Simulation summary

Crystal  Space group  Case  Functional  Remark  Result  expt.
tetragonal AgNi  P4/mmm, #123  uniaxial [001] strain of +2.4%, laterally clamped  r2SCAN  -  near-Fermi-level density of states (DOS, window half-width ≈ 0.2 eV) 1.026 states/eV per atom; average electron speed at the Fermi level 3.502 10⁵ m/s; spin polarisation near the Fermi level -67.31 %; maximum local spin moment 0.443 μ_B  -
Sn2AsI  R-3m  -  LDA  -  length of lattice vector a 4.232 Å; lattice parameter c 22.19 Å; density 6.357 g/cm3; mean nearest-neighbour distance 2.967 Å; shortest Sn nearest-neighbour distance 2.855 Å; longest Sn–X distance (X = first-shell neighbor) 2.855 Å  -
tetragonal LuSnAlC₂  P-4m2, #115  -  optB88-vdW  doubtful: it includes the strain energy of another functional's geometry  enthalpy of formation 0.86 eV atom⁻¹  -
rhombohedral InGa₄AlP₆  R3, #146  +2% equibiaxial strain in (0001), other strain components zero  PBEsol  -  mean nearest-neighbour distance 2.397 Å; shortest Ga nearest-neighbour distance 2.374 Å; longest Ga–X distance (X = first-shell neighbor) 2.429 Å  -
SrIn2SbP  P63mc  +1.5% uniaxial strain along [0001]  PBE  -  strain-induced change in total energy 1.344 meV per atom; axial stress under uniaxial loading (tensile positive) 0.939 GPa  -
trigonal GaIn₃As₂Sb₂  P3m1, #156  -  SevenNet-0 (machine-learned potential)  -  elastic stiffness c44 13.51 GPa  -
monoclinic Ga₂Al₂SnO₈  C2/m, #12  under uniaxial strain of +1% in the [001] direction  PBE  -  m_e* 0.31 m0  -
2H-copper indium oxide  -  -  r2SCAN  -  elastic stiffness c33 349.7 GPa; elastic stiffness c44 18.81 GPa; Poisson's ratio (Voigt–Reuss–Hill average) 0.371; longitudinal wave velocity of the polycrystalline aggregate 5.502 km s⁻¹; polycrystalline shear wave velocity 2.490 km s⁻¹; Debye temperature derived from elastic moduli 349.6 K  -
monoclinic ScAl₃O₆  Cm, #8  (100) biaxial strain, ε = +3.6%  vdW-DF-cx  doubtful  m_e* 1.23 m0  -
tetragonal NbZrC₂  P4/nmm, #129  -  SevenNet-l3i5 (machine-learned potential)  -  atomic volume 12.3 A^3/atom  -
tetragonal YBi₂O₄Cl  P4/mmm, #123  (110) biaxial strain, ε = +2.25%  PET-OMat-S+D3(BJ) (machine-learned potential)  -  atomic volume 17.2 A^3/atom  unstrained YBi2O4Cl (P4/mmm): volume = 16.46 Å³/atom (diffraction)
trigonal Tl₄Ga₄S₃Se₅  P3m1, #156  (0001) biaxial strain, ε = -2%  PBE0  -  calculated VBM–CBM gap 1.64 eV  -
tetragonal Al₅As₄Sb  I-4m2, #119  (001) biaxial strain, ε = -0.5%  PBE+D3(BJ)  -  atomic volume 23.9 A^3/atom  -
orthorhombic Na₂AgCuO₄  Amm2, #38  -  SevenNet-0 (machine-learned potential)  -  lowest optical-branch frequency at the BZ center (negative for an imaginary mode) 79.04 cm-1  -
orthorhombic TiCoGe₂  Pmn2₁, #31  -  PBEsol  -  enthalpy of formation -0.36 eV atom⁻¹  -
tetragonal InGaTe₂  I4cm, #108  -  rev-vdW-DF2  -  density 6.066 g/cm3; mean nearest-neighbour distance 2.857 Å; length of lattice vector a 8.425 Å; lattice parameter c 6.784 Å; minimum Ga–neighbor distance d_min 2.679 Å  -